Zr2VWS8, sheet; GGA-PBEsol (remark: not the ground state; doubtful); spin polarisation near the Fermi level 29.72 %; largest spin moment on one atom 0.948 μB
PtFeAs (P-62m, No. 189), lattice parameters set to FePtP values; GGA-PBE; density of states within about 0.2 eV of the Fermi level 0.809 states/eV per atom; spin polarisation near the Fermi level -39.35 %; largest spin moment on one atom 2.448 μB
TaGe (F-43m, No. 216); GGA-PBEsol; density of states within about 0.2 eV of the Fermi level 0.818 states/eV per atom; mean Fermi velocity 3.878 10⁵ m/s
Ga2SeS (P3m1, No. 156), P3m1-type order, 0% pairs of dissimilar atoms; PBE+D3(BJ); volume 23.1 Å³ per atom
PtIr3GeSi3 (Pm); SCAN (remark: doubtful: it includes the strain energy of another functional's geometry); formation energy -0.74 eV per atom
monoclinic CoGe (C2/m); GGA-PBEsol; density of states within about 0.2 eV of the Fermi level 0.554 states/eV per atom
CuPt-ordered Ga2PAs; GGA-PBEsol; lowest optical phonon at the zone centre (negative if imaginary) 68.61 cm⁻¹
MgAl2O4 (Imma), -1.2% biaxial strain in the (010) plane; rigid-ion Morse (force field); volume 9.0 Å³ per atom; vs expt.: unstrained MgAl2O4 (Fd-3m): volume = 9.45 Å³/atom (diffraction)
ZrO2 (zirconium(IV) oxide) (P42/nmc, No. 137), (001) biaxial strain, ε = -1.6%; PBE0@PBE; computed smallest direct gap 7.017 eV; vs expt.: ZrO2 (tetragonal, P42/nmc): smallest direct gap = 5.87 eV (film, nanostructure, 5 nm layers in Al2O3 nanolaminate, Al2O3 absorption subtracted, optical transmission and reflection)
ScSb3SeTe5 (Cm, No. 8); PBE+D3(BJ); density 6.381 g/cm³; mean distance to the nearest neighbour 2.844 Å; lattice constant a 14.46 Å; lattice constant b 4.106 Å; lattice constant c 9.905 Å; β of the conventional cell 93.64 °
In2ScYN4 (Pm, No. 6), (001) biaxial strain, ε = +3%; GGA-PBEsol; hole mass (harmonic mean over directions) 0.679 m_e; energy relative to the unstrained cell 25.99 meV/atom; mean in-plane stress, positive in tension 10.63 GPa
MoCrN2 (Pmm2, No. 25), lattice parameters set to WMoN2 values; GGA-PBEsol; mean distance to the nearest neighbour 2.169 Å; mean distance from the Cr site to its 6 nearest neighbours 2.167 Å
ZnMg3O4 (C2/m, No. 12); GGA-PBEsol; hole mass (harmonic mean over directions) 1.191 m_e
Ti2ZrMoSi4 (Pm), +3.6% uniaxial strain along [100]; MACE-MPA-0 (machine-learned potential); volume 15.6 Å³ per atom
PtSeS (P-3m1, No. 164); vdW-DF-C09; shear modulus (Hill average) 39.48 GPa; Young's modulus (Hill average) 97.30 GPa; elastic constant C11 199.2 GPa; elastic constant C12 66.57 GPa; elastic constant C13 41.41 GPa; elastic constant C33 39.33 GPa
Sn2ZnGeO4 (Cm, No. 8), (100) biaxial strain, ε = -1.2%; GGA-PBE; energy relative to the unstrained cell 2.253 meV/atom; mean in-plane stress, positive in tension -1.569 GPa
SnSiO4 (P21, No. 4), (010) biaxial strain, ε = +1%; SevenNet-l3i5+D3(BJ) (machine-learned potential); energy relative to the unstrained cell 0.525 meV/atom; mean in-plane stress, positive in tension 0.570 GPa
HgKAs (P63/mmc, No. 194); SevenNet-l3i5 (machine-learned potential); formation energy -0.38 eV per atom
CoVSi2 (P4/mmm, No. 123); GGA-PBEsol; formation energy -0.44 eV per atom
Cu2SiO4 (I41/amd); GGA-PBE (remark: doubtful: it includes the strain energy of another functional's geometry); formation energy -1.40 eV per atom
PAsO4 (Pnma, No. 62), (001) biaxial strain, ε = -0.8%; PBE+D3(BJ) (remark: without LO-TO splitting); highest zone-center phonon 1213 cm⁻¹
eta carbide (Fe2C), (100) biaxial strain, ε = +3%; DFT-LDA; computed band gap 0.00 eV
Nb4P2O (P-6m2), at 8 GPa; GGA-PBEsol; density of states within about 0.2 eV of the Fermi level 0.467 states/eV per atom
ZnMn5O8 (F-43m, No. 216); vdW-DF-C09 (remark: doubtful: it includes the strain energy of another functional's geometry); formation energy -1.86 eV per atom
K4P3Br3 (Cm, No. 8), external pressure of 1.5 GPa; HSE06@PBE; computed smallest direct gap 2.344 eV
Nb2ZrHfN4 (P2/m, No. 10), (001) biaxial strain, ε = +1.6%; GGA-PBEsol; longest distance from Hf to its first shell of neighbours 2.220 Å; strain normal to the (001) plane -1.467 %
Ru2Ge3 (P-4c2), +0.75% biaxial strain in the (001) plane; r²SCAN; hole mass (harmonic mean over directions) 0.281 m_e; energy relative to the unstrained cell 1.682 meV/atom; mean in-plane stress, positive in tension 2.488 GPa
ZnCu2O4 (I41/a, No. 88); r²SCAN; volume 10.2 Å³ per atom
TiAl2PbO6 (I-42m, No. 121); GW (G0W0@PBE) (remark: doubtful: the step to a band edge, which was taken from another method's bands, may not hold here); computed band gap 2.32 eV
ZnNi4Mn2Ge (C2/m, No. 12); GGA-PBEsol; volume 11.5 Å³ per atom
NiWTi2Si4 (Pm, No. 6), (001) biaxial strain, ε = +1.2%; GGA-PBEsol; longest distance from W to its first shell of neighbours 3.224 Å; strain normal to the (001) plane -1.484 %
Pb2AlNbO6 (P4/mmm); MACE-MPA-0 (machine-learned potential); volume 12.8 Å³ per atom